Simulation summary

| Formula | Space group | Case | Functional | Result | expt. |
|---|---|---|---|---|---|
| SiSn | Cm, No. 8 | - | r2SCAN meta-GGA | a-axis length 7.372 Å; length of lattice vector b 4.258 Å; unit-cell parameter c 17.50 Å | - |
| Hf2TiS6 | C2/m, No. 12 | - | PBE+D3(BJ) | a-axis length 12.90 Å; length of lattice vector b 3.529 Å; unit-cell parameter c 8.332 Å; calculated density 5.404 g/cc; avg. NN distance rNN 2.471 Å; β (conventional cell) 104.7 deg | - |
| AgCuAl2 | P4mm, No. 99 | - | DFT (PBEsol) | a-axis length 2.800 Å; unit-cell parameter c 7.578 Å; calculated density 6.298 g/cc; avg. NN distance rNN 2.663 Å; closest atom–atom distance 2.550 Å | - |
| Ti3CN2 | P-3m1, No. 164 | boron atom occupying a nitrogen lattice site (B_N), 5.56% B substitution | r2SCAN meta-GGA | a-axis length 3.021 Å; unit-cell parameter c 7.404 Å; mean dopant-site bond length (CN = 6) 2.149 Å; relative change in volume per atom 0.607 % | - |
| rock-salt lead(II) selenide | Fm-3m, No. 225 | tin atom occupying a lead lattice site (Sn_Pb), 1 out of 16 | DFT (PBEsol) | a-axis length 6.095 Å; mean dopant-site bond length (CN = 6) 3.001 Å; relative change in volume per atom -0.667 % | - |
| W3MoO12 | P4, No. 75 | arsenic atom occupying an oxygen lattice site (As_O) (site 6 of 6), 1 out of 24 | DFT (PBEsol) | a-axis length 5.308 Å; unit-cell parameter c 8.231 Å; mean separation between the doped site and its nearest neighbour (NN) 2.463 Å; relative change in volume per atom 7.166 % | - |
| face-centered cubic scandium | - | - | DFT (PBEsol) | a-axis length 4.548 Å; calculated density 3.174 g/cc; avg. NN distance rNN 3.216 Å; mean separation ⟨d⟩ between scandium and its 12 closest neighbors 3.216 Å | a = 4.541 Å (diffraction); Sc (hexagonal, P63/mmc): density 2992 kg/m³ |
| WMoS3Se | Cm | Fe substituting for Mo (next to 5 S and 1 Se), 1 in 4 | r²SCAN+D3(BJ) | a-axis length 25.62 Å; length of lattice vector b 3.206 Å; unit-cell parameter c 5.539 Å; mean dopant-site bond length (CN = 6) 2.366 Å; relative change in volume per atom -0.247 % | - |